TmPO4 (thulium phosphate) [I4_1/amd, No. 141] by optB86b-vdW → isotropic shear modulus 71.6 GPa, isotropic Young's modulus 187 GPa, isotropic Poisson's ratio 0.304, elastic constant C11 301 GPa, elastic constant C12 33.4 GPa, elastic constant C13 102 GPa; vs measured: Young's modulus 162 GPa (polycrystal, 98% dense), Poisson's ratio 0.303 (polycrystal, 98% dense)
NaAsSe2 [Pbca] by RPBE → lattice constant a 6.064 Å, lattice constant b 26.311 Å, lattice constant c 12.569 Å; vs measured: a = 5.83, b = 24.27, c = 11.82 Å (diffraction, on the paper's own axes)
C15 MgCu2 by DFT-PBEsol → volume 14.0 Å³ per atom; vs measured: volume 14.42 Å³/atom (diffraction)
SrAl2O4 [P21] by DFT-PBE → volume 14.1 Å³ per atom; vs measured: volume 13.71 Å³/atom (diffraction)
Rb(H2SeO3)(HSeO3) [P2_12_12_1, No. 19], with r2SCAN cell and atomic positions by HSE06 with spin-orbit coupling → theoretical band gap 5.63 eV; vs measured: optical gap 4.84 eV (single crystal, 293 K, optical absorption edge)
natrotantite (Na2Ta4O11) by DFT-r2SCAN → formation energy -3.00 eV per atom
UAs2 (uranium diarsenide) [P4/nmm, No. 129] by revPBE → lattice constant a 3.987 Å, lattice constant c 8.132 Å; vs measured: a = 3.954, c = 8.116 Å (Cu2Sb type (C38), X-ray powder diffraction)
cubic Laves phase LaAl2 [Fd-3m] by r²SCAN+D3 → isotropic shear modulus 50.2 GPa, isotropic Young's modulus 122 GPa, isotropic Poisson's ratio 0.219, elastic constant C11 152 GPa, elastic constant C12 32.7 GPa, elastic constant C13 32.7 GPa; vs measured: C11 144 GPa